r²SCAN+SOC predicts that a (001) slab of ZrTiSi [I4/mmm] (film 7.3 angstroms in thickness) has a calculated band gap E_g of 0.0 eV.
r²SCAN predicts that the neutral P vacancy in BaThP2O8 [C2/c] (48-atom supercell) (remark: doubtful: the cell isn't fully relaxed) has a total magnetic moment per cell of 1 Bohr magnetons and a largest atomic spin magnetic moment of 0.320 Bohr magnetons.
r²SCAN gives a (11-20) slab of RuRh2 [P-3m1] (film 6.7 angstroms in thickness) a N(E) within ~0.2 eV of E_F of 1.445 states/eV per atom.
r²SCAN+D3(BJ) predicts that As on the O site (3-fold site) in HfNb3O6 [R-3] (1 in every 24 substituted) has a total magnetic moment per cell of 1 Bohr magnetons and a largest atomic spin magnetic moment of 0.208 Bohr magnetons.
GGA-PBEsol predicts that a (010) film of Mn3Fe2Co (about 8 Å thick (on the ordered crystal's own axes), with Ni for the outermost Mn) (remark: doubtful) has a calculated band gap E_g of 0.0 eV.
rVV10 gives InGeS3 [C2/m] (remark: without LO-TO splitting) a top zone-centre optical mode of 395 1/cm.
revTPSS predicts that Hf on the Zr site in Zr2Ir2NiCuAl2 [P-4m2] (25% Hf-doped) has a N(E) within ~0.4 eV of E_F of 0.626 states/eV per atom.
GGA-PBEsol predicts that the neutral Pm vacancy in Pm2O3 [P-3m1] (30-site supercell, μ_Pm at the Pm-rich limit) has an E_f of 12.9 eV.
r²SCAN+rVV10 predicts that a neutral Te-on-Ti antisite in MoTiTe4 [P-6m2] (24-atom supercell, referenced to the pure elements) has an E_f of 3.4 eV.
HISS+SOC predicts that a (110) slab of ReSeTe [F-43m] (film 9.0 angstroms in thickness) (remark: doubtful: the gap is so narrow that the bands may be crossed or inverted) has a calculated minimum direct band gap of 0.156 eV.
HISS predicts that a (010) slab of Mg2AgInSe4 [Cm] (film 10.6 angstroms in thickness) has an E_vac − E_CBM of 4.0 eV.
LDA gives a sheet of Sb2SSe2 [R-3m] (2-layer) a calculated minimum direct band gap of 0.372 eV. When Sb2SSe2 (alloy, Pnma) is measured, the band gap is 1.25 eV (nanostructure, optical absorption).
SevenNet-l3i5 (machine-learned potential) gives a (010) slab of RbSbF3Br [P-1] (film 13.6 angstroms in thickness) an E_surf of 0.1 J/m².
r²SCAN gives Ti2Rh8Zn3InGa2 [I4/mmm] a N(E) within ~0.4 eV of E_F of 0.238 states/eV per atom and a mixing enthalpy with respect to P4/mmm TiRh4Zn2Ga and P4/mmm TiRh4In2Ga of 5.612 meV/atom.
GGA-PBEsol gives the neutral Y vacancy in anti-CdCl2-type Y2C (36-atom supercell) a N(E) within ~0.4 eV of E_F of 0.808 states/eV per atom.
WC predicts that Hf substituting for Ti in TiRhAs [Pnma] (1 in 8) (remark: doubtful: it includes the strain energy of another functional's geometry) has a ΔE_sub of -0.3 eV.